First-principles data

Within DFT (PBE), C<sub>2</sub>HfSi (R3m, rhombohedral) is found to have a volume of 13.4 Å^3/atom.
Within DFT (PBEsol), Co<sub>12</sub>Hf<sub>2</sub>P<sub>7</sub> (P-6, hexagonal) (spin polarization neglected) is found to have a volume of 11.1 Å^3/atom.
Within PW91, Mg<sub>2</sub>SSe<sub>5</sub>Zn<sub>4</sub> (P3m1, trigonal) (-0.8% biaxial strain parallel to (0001)) is found to have a volume of 23.8 Å^3/atom.
Ge3HfF10 (Pmmm) was studied in AM05, where its volume equals 11.9 Å^3/atom.
ZnSn2GeO4 (Cm) (-2.4% biaxial strain in the (100) plane) was studied in DFT (PBE), where its volume equals 16.3 Å^3/atom.
SnTi<sub>3</sub> (Cmcm, orthorhombic) (-1% strain applied along the [010] axis) was studied in PET-OMat-S (machine-learned potential), where its volume equals 18.0 Å^3/atom.
IMn<sub>2</sub>P (Cm, monoclinic) (-3% strain applied along the [100] axis) was studied in SevenNet-0 (machine-learned potential), where its volume equals 21.0 Å^3/atom.
C<sub>3</sub>Nb<sub>2</sub>Ta (Immm, orthorhombic) was studied in DFT (r2SCAN), where its volume equals 11.2 Å^3/atom.
When Ag (Fm-3m) is measured, the volume is 17.05 Å³/atom (293 K, diffraction). face-centered cubic Ag was studied in DFT (PBEsol), where its volume equals 16.8 Å^3/atom.
GePbSe<sub>2</sub> (P4mm, tetragonal) was studied in rVV10, where its volume equals 27.6 Å^3/atom.
Within DFT (PBEsol), AgB<sub>2</sub>NaS<sub>4</sub> (I422, tetragonal) is found to have a volume of 15.6 Å^3/atom.
Ag<sub>5</sub>CuSn<sub>2</sub> (Pm, monoclinic) (-1% strain applied along the [001] axis) was studied in MACE-MPA-0 (machine-learned potential), where its volume equals 18.6 Å^3/atom.